We ran PBEsol on La2CoNiSe6 (space group R-3, #148) and found that its K_0 is 92 GPa.
We ran r²SCAN+D3(BJ) on Na2YSbO4 (space group P2/m, #10) and found that its V/N is 13.7 Å³/atom.
When ZrRu2Sn (space group Fm-3m, #225) ((001) biaxial strain, ε = +0.5%) is calculated with PBEsol, the min. optical phonon freq. at Γ (imag. as negative) is 184.5 cm-1.
We ran PET-MAD-S 1.6+D3(BJ) (machine-learned potential) on LiHfIrSn (space group F-43m, #216) and found that its formation enthalpy is -0.72 eV atom⁻¹.
We ran r2SCAN on N (space group P42/mnm, #136) (under 2 GPa pressure) and found that its computed minimum vertical band gap is 7.356 eV. In the lab, N2 (Pa-3) shows an optical gap of 8.5 eV (film, 6 K, VUV absorption).
We ran PBEsol on Ba2MgP2 (space group Cmc21, #36) and found that its direction-averaged hole mass m_h (harmonic mean) is 0.488 mₑ, its VRH shear modulus G is 24.68 GPa, its Young's modulus (Voigt–Reuss–Hill average) is 61.69 GPa, its VRH Poisson's ratio is 0.250 and its polycrystalline P-wave velocity is 4.264 km/s.
When Ag2MgSnS3Se (space group Cm, #8) is calculated with HSE06, the computed E_g is 1.48 eV.
We ran PET-OMAD-S (machine-learned potential) on ordered HgSe0.2Te0.8 (space group I-4, #82) and found that its V/N is 33.4 Å³/atom.
When Ba2CaO3 (space group Immm) (on the lattice of Ba2SrO3) is calculated with HSE06, the average nearest-neighbor distance is 2.605 angstrom and the average nearest-neighbor distance at the 6-coordinate Ca site is 2.592 angstrom.
When Mo3Rh2Ni (space group P-6m2, #187) is calculated with LDA (remark: doubtful: it includes the strain energy of another functional's geometry), the formation enthalpy is -0.02 eV atom⁻¹.
When Sr3CaMg2Se6 (space group C2) is calculated with r2SCAN, the calculated density is 4.278 g/cc, the average nearest-neighbor distance is 2.873 angstrom, the lattice constant a is 7.375 angstrom, the b lattice parameter is 12.62 angstrom, the unit cell dimension c is 7.368 angstrom and the cell angle beta (conventional cell) is 110.8 degrees.
We ran r²SCAN+D3(BJ) on Al7P2As4Sb (space group R3m, #160) and found that its computed E_g is 0.56 eV.
We ran r2SCAN on AcSBr (space group P4/nmm, #129) (under uniaxial strain of -1.2% in the [001] direction) and found that its ε_s is 11.8.
We ran GW (G₀W₀@PBE) on Mg3NSb (space group Pm-3m) (at 4 GPa) and found that its computed minimum vertical band gap is 1.398 eV. When Mg3NSb (Pm-3m) is measured, the smallest direct gap is 1.3 eV (film, 295 K, optical absorption onset).
When CsLiTeCl6 (space group P312) is calculated with PET-MAD-S 1.6 (machine-learned potential), the stiffness matrix element C44 is 9.49 GPa, the VRH Poisson's ratio is 0.275, the polycrystalline P-wave velocity is 3.146 km/s, the polycrystalline shear wave velocity is 1.753 km/s and the Debye temperature from elastic wave velocities is 180.6 K.
We ran AM05 on rhombohedral BiFeO3 ((10-10) biaxial strain, ε = +1%) and found that its max. atomic spin moment m_s is 3.652 μ_B. Experiment gives BiFeO3 (R3c) an ordered moment of 3.9 μB (for Fe, give or take 0.2, including the spin that spreads onto neighbouring oxygen, at 5 K, by inelastic neutron scattering, on a single crystal).